DFT results

KNaCu2TeSe (space group P3m1) (1 + 1 superlattice) was studied in PET-OMAD-S (machine-learned potential), where its formation energy equals -0.54 eV/atom.
Within OFR2, Y2AuZn (space group Pmma) (remark: doubtful: it includes the strain energy of another functional's geometry) is found to have a formation energy of -0.63 eV/atom.
YPd2SiP (space group I4mm) was studied in LAK (remark: doubtful: it includes the strain energy of another functional's geometry), where its formation energy equals -0.90 eV/atom.
Within HSE06 hybrid DFT, MgP2 (space group I4122) is found to have a formation energy of -0.45 eV/atom.
Cu2AlGaTe4 (space group I-4) (1 + 1 superlattice) was studied in HSE06 hybrid DFT, where its formation energy equals -0.47 eV/atom.
Within MACE-MPA-0 (machine-learned potential), Ti2TaWMo2Co2 (space group Pmm2) (2 + 2 superlattice) is found to have a formation energy of -0.04 eV/atom.
Re2AlGaSi2 (space group P4mm) (1 + 1 superlattice) was studied in r2SCAN meta-GGA, where its formation energy equals -0.44 eV/atom.
Within PET-MAD-S 1.6 (machine-learned potential), V5Ru (space group Cmmm) is found to have a formation energy of -0.24 eV/atom.
Within DFT (PBEsol), Ti2Cu5Ni5 (space group Pmmm) (1 + 1 superlattice) is found to have a formation energy of -0.18 eV/atom.
Within DFT (PBEsol), Pb2HfZrO6 (space group Amm2) (1 + 1 superlattice) is found to have a formation energy of -2.55 eV/atom.
Within DFT (PBEsol), NbVFe (space group P4/mmm) (1 + 1 superlattice) is found to have a formation energy of -0.05 eV/atom.
Within HSE06 hybrid DFT, Ca2AgMg (space group P21/m) is found to have a formation energy of -0.16 eV/atom.
Cu3Ag3In2 (space group R-3m) (2 + 2 superlattice) was studied in DFT (PBEsol), where its formation energy equals 0.02 eV/atom.
Nb2Mo5W5 (space group P2/m) (1 + 1 superlattice) was studied in PET-OMat-S (machine-learned potential), where its formation energy equals -0.05 eV/atom.
Ta2Cr3Co (space group R-3m) was studied in AM05 (remark: doubtful: it includes the strain energy of another functional's geometry), where its formation energy equals -0.13 eV/atom.
Within SCAN+rVV10, VTe2 (space group P-3m1) is found to have a formation energy of -0.38 eV/atom.
MgMoN2 (space group P63/mmc) was studied in RPA@r2SCAN, where its formation energy equals -0.96 eV/atom.
Within HSE06 hybrid DFT, Sc4Ru2LiCu (space group P4/mmm) (1 + 1 superlattice) is found to have a formation energy of -0.48 eV/atom.
Within SCAN, gamma-CuTi-type TiAg (remark: doubtful: it includes the strain energy of another functional's geometry) is found to have a formation energy of -0.09 eV/atom. Experimentally, it has a formation enthalpy of -3.199 kJ/mol, or -0.01658 eV/atom (powder, direct synthesis calorimetry).
Within DFT (PBEsol), RbInAsH (space group P63mc) is found to have a formation energy of -0.33 eV/atom.
half-Heusler YbPtSb was studied in HSE06 hybrid DFT, where its formation energy equals -0.95 eV/atom.
Within r2SCAN meta-GGA, Ni4AlGaSi2Ge4 (space group P1) (2 + 2 superlattice) is found to have a formation energy of -0.26 eV/atom.
ZrCu (space group Cmmm) was studied in BEEF-vdW (remark: doubtful: it relaxed to a cell whose proportions differ from the given one's by over 8%), where its formation energy equals -0.11 eV/atom.
Within HSE06 hybrid DFT, ZnHgAs2P2 (space group P2221) (2 + 2 superlattice) (remark: doubtful: it includes the strain energy of another functional's geometry) is found to have a formation energy of -0.06 eV/atom.